According to GW (G0W0 from LDA), c-BN (+1.5% axial strain in the [111] direction) has a computed minimum vertical band gap of 10.60 eV. Experiment gives BN (hexagonal (layered), P63/mmc) a smallest direct gap of 6.42 eV (film, 300 K, photocurrent excitation spectroscopy).
At the GGA-PBE level, N8 Si3 Zr3 (P-6) shows a G_VRH of 37.31 GPa, an isotropic Young's modulus in the Voigt–Reuss–Hill (VRH) scheme of 102.9 GPa, an elastic stiffness coefficient c11 of 194.3 GPa, an elastic stiffness coefficient c12 of 134.9 GPa and an elastic stiffness coefficient c13 of 81.51 GPa.
According to PET-OMat-S (machine-learned potential), N5 Ta1 V4 (P-6m2) has a G_VRH of 243.1 GPa, an isotropic Young's modulus in the Voigt–Reuss–Hill (VRH) scheme of 590.9 GPa, an elastic stiffness coefficient c11 of 667.5 GPa, an elastic stiffness coefficient c12 of 165.0 GPa, an elastic stiffness coefficient c13 of 157.6 GPa and an elastic stiffness coefficient c33 of 832.6 GPa.
At the WC level, hexagonal Gd2O3 (P-3m1) shows a largest local magnetic moment (spin contribution) of 6.882 Bohr magnetons.
At the HSE06@PBE level, ordered CdS0.75Se0.25 (P-43m) shows a computed minimum vertical band gap of 1.689 eV.
At the GGA-PBE level, Eu1 Ge2 Pd2 (P4/nmm) ((110)-plane biaxial strain: -0.75%) shows a V/N of 19.5 A^3/atom.
According to GGA-PBEsol, ordered Hf0.5Ti0.5VO4 (P2) has a lattice constant a of 5.378 Å, a unit cell dimension b of 5.390 Å, a lattice parameter c of 5.494 Å, a mass density of 5.448 g/cm3, a ⟨dNN⟩ of 1.917 Å and a lattice parameter β (conventional cell) of 119.2 deg.
At the rev-vdW-DF2 level, Be1 Pb1 S1 Te1 (R3m) (-1.2% axial strain in the [11-20] direction) shows a ⟨vF⟩ of 11.13 10⁵ m/s, a strain energy of -0.113 meV atom⁻¹ and a σ_uniaxial (tensile > 0) of 0.196 GPa.
At the GGA-PBEsol level, a freestanding sheet of Mo1 Se2 (under an in-plane biaxial strain of -3%) shows an ionization potential (IP) of 5.23 eV.
According to r2SCAN meta-GGA, Na3Sb (Pmm2) (+2.4% uniaxial strain along [010]) (remark: doubtful) has a density of states N(E) averaged over approximately EF ± 0.2 eV of 0.215 states/eV per atom and a ⟨vF⟩ of 7.018 10⁵ m/s.
At the MACE-MPA-0 (machine-learned potential) level, Sc2AlGaSiO8 (Cm) shows a V/N of 10.7 A^3/atom.
At the GGA-PBEsol level, FeSbO4 (F222) shows an E_f of -1.39 eV per atom.
According to GGA-PBEsol, Hf1 N2 Ta1 (P-6m2) (under 2 GPa pressure) (remark: without LO-TO splitting) has a highest optical phonon frequency at Γ of 672 cm⁻¹.
According to GGA-PBEsol, a sheet of Ga2SeS (+1.5% biaxial strain in its plane) (remark: doubtful) has an E_vac − E_CBM of 3.94 eV.
At the SevenNet-0 (machine-learned potential) level, Cd2 S2 Se1 Zn1 (P3m1) (+1.2% axial strain in the [11-20] direction) shows a V/N of 25.4 A^3/atom.
According to GGA-PBEsol, Fe2GaN3 (Imm2) (-1.2% biaxial strain in the (100) plane) has a V/N of 9.9 A^3/atom.
According to PBE+D3(BJ), Pt1 S4 V1 (C2/m) (same cell size and shape as VPtSe4) has a total magnetic moment per atom of 0.19 μB per atom.
According to rigid-ion Morse (force field), O2 Ti1 (P42/nmc) (same cell size and shape as ZrO2) has a min. optical phonon freq. at Γ (imag. as negative) of 150.0 cm⁻¹.
At the PBE+U level, NaFe11O17 (Cm) shows an E_f of -1.70 eV per atom.
At the MACE-MPA-0 (machine-learned potential) level, Ga2 Pd2 Sm1 (I4/mmm) (-2.4% axial strain in the [100] direction) shows a V/N of 19.2 A^3/atom. When unstrained Ga2 Pd2 Sm1 (I4/mmm) is measured, the volume is 18.52 Å³/atom (298 K, diffraction).
According to PET-MAD-S 1.6 (machine-learned potential), K3ZnH5 (I4/mcm) (+0.75% biaxial strain in the (001) plane) has a V/N of 17.3 A^3/atom. Experiment gives unstrained K3ZnH5 (I4/mcm) a volume of 17.83 Å³/atom (diffraction).
According to SevenNet-0+D3(BJ) (machine-learned potential), Ga3 N4 Y1 (P3m1) has a min. optical phonon freq. at Γ (imag. as negative) of 49.62 cm⁻¹.
According to SevenNet-l3i5 (machine-learned potential), ordered Hg0.5Zn0.5Se0.5Te0.5 (Pmm2) has a min. optical phonon freq. at Γ (imag. as negative) of 30.82 cm⁻¹.
At the DFT-LDA level, Mn3FeNi12 (P4/mmm) (+3% biaxial strain in the (001) plane) shows a total magnetic moment per atom of 1.07 μB per atom.